DFT results

Experimentally, O9 Pr2 Ta2 (P21/c) has a volume of 14.02 Å³/atom (diffraction). At the DFT (PBEsol) level, O9 Pr2 Ta2 (C2/m, no. 12) shows a V/N of 13 Å3/atom. According to EAM (force field), Fe2 Ni5 Pt1 (Pmm2, no. 25) (+2% uniaxial strain along [001]) has a V/N of 11 Å3/atom. At the DFT-LDA level, MgCd2SSe2 (Imm2) (-1.2% biaxial strain in the (001) plane) shows a V/N of 26 Å3/atom. At the DFT (PBEsol) level, C5 Mo1 Si4 (P3m1, no. 156) (+1.5% uniaxial strain along [0001]) shows a V/N of 11 Å3/atom. According to PET-MAD-S 1.6 (machine-learned potential), Ge3 W5 (P63/mcm, no. 193) (+1.5% biaxial strain in the (0001) plane) has a V/N of 16 Å3/atom. In the lab, Al1 O3 Sc1 (Pnma) shows a volume of 9.30 Å³/atom (283 K, diffraction). At the DFT-LDA level, Al1 O3 Sc1 (I4/mcm, no. 140) shows a V/N of 9 Å3/atom. According to DFT (PBEsol), Cl3 Cs2 I3 Tl2 (R3m, no. 160) (-1% biaxial strain in the (0001) plane) has a V/N of 40 Å3/atom. According to r2SCAN meta-GGA, Ge1 Ni3 Pt1 Si3 (Pm, no. 6) has a V/N of 13 Å3/atom. According to PET-OMat-S (machine-learned potential), Pb2 S1 Se1 Te2 Zn2 (P3m1, no. 156) has a V/N of 34 Å3/atom. According to DFT (PBE), Ga4 In1 Sb5 (Imm2, no. 44) has a V/N of 31 Å3/atom. At the DFT (PBEsol) level, As1 Bi1 Ga1 Sb1 (R3m, no. 160) shows a V/N of 25 Å3/atom. At the DFT (PBE) level, C1 Hf1 N2 Ti2 (Immm, no. 71) (at 8 GPa) shows a V/N of 10 Å3/atom. According to DFT (PBEsol), CdZnS2 (P3m1) (-1% uniaxial strain along [0001]) has a V/N of 22 Å3/atom. At the DFT (PBE) level, Heusler Ni2MnGe (Fm-3m, no. 225) shows a V/N of 12 Å3/atom. At the PET-OMat-S (machine-learned potential) level, Li1 Pd1 Pt6 (P4/mmm, no. 123) (-3% uniaxial strain along [001]) shows a V/N of 15 Å3/atom. According to PET-MAD-S 1.6 (machine-learned potential), Pd3 Pt1 Si4 (Pm, no. 6) has a V/N of 15 Å3/atom. At the r2SCAN meta-GGA level, Mn1 N2 Na4 S1 (P4/mmm, no. 123) (at 4.5 GPa) shows a V/N of 14 Å3/atom. At the r2SCAN meta-GGA level, cubic SrMoO3 shows a V/N of 13 Å3/atom. At the DFT (PBE) level, Cs3 Nb1 O8 (I-42m, no. 121) shows a V/N of 20 Å3/atom. According to DFT (PBE), Ge3 N8 Si3 (Pm, no. 6) has a V/N of 12 Å3/atom. According to DFT (PBE), As3 Ga2 In2 N1 (Pm, no. 6) (+0.5% biaxial strain in the (100) plane) has a V/N of 23 Å3/atom. Experimentally, unstrained Cs2TeCl6 (Fm-3m) has a volume of 31.69 Å³/atom (diffraction). At the DFT (PBE) level, vacancy-ordered double perovskite Cs2TeCl6 (-2.4% uniaxial strain along [110]) shows a V/N of 34 Å3/atom. At the DFT (PBE) level, Ir1 Mg1 Sb2 (R3m, no. 160) shows a V/N of 30 Å3/atom. When SrVO3 (Pm-3m) is measured, the volume is 11.32 Å³/atom (diffraction). According to r2SCAN meta-GGA, cubic SrVO3 (no spin) has a V/N of 11 Å3/atom.